* RuNiSi (ruthenium nickel silicide) (Pnma): PBEsol mean atomic volume 11.8 Å³ per atom
* Ca$_2$LaYGa$_4$Si$_4$ (C2/m): r²SCAN mean atomic volume 21.5 Å³ per atom
* Nb$_6$FePd intermetallic (Pm$\bar{3}$): OFR2 mean atomic volume 16.4 Å³ per atom
* EuNiSi$_2$ (europium nickel silicide) (Cmcm): r²SCAN (remark: not the ground state) mean atomic volume 17.2 Å³ per atom
* Li5CuO4 (C2/m): r²SCAN mean atomic volume 9.4 Å³ per atom
* YWC$_2$ (yttrium tungsten carbide) (Pnma): r²SCAN mean atomic volume 13.0 Å³ per atom
* monoclinic Ni$_3$Se$_4$: PBEsol mean atomic volume 16.0 Å³ per atom; vs observed: volume 16.79 Å³/atom (diffraction)
* corundum-type V$_2$O$_3$ (R$\bar{3}$c): PBEsol (remark: doubtful) mean atomic volume 9.4 Å³ per atom; vs observed: volume 9.86 Å³/atom (diffraction)
* ZrTi$_3$Ta$_6$Si$_8$ (zirconium titanium tantalum silicide) (P1): PBEsol mean atomic volume 15.6 Å³ per atom
* Ca$_4$Pb$_6$As$_6$O$_{24}$BrCl (P$\bar{3}$): r²SCAN mean atomic volume 15.5 Å³ per atom
* Sr$_6$As$_3$P (Cm): PET-OMAD-S (machine-learned potential) mean atomic volume 31.0 Å³ per atom
* Ca2NH (Fd-3m): r²SCAN mean atomic volume 15.9 Å³ per atom; vs observed: volume 16.28 Å³/atom (293 K, diffraction)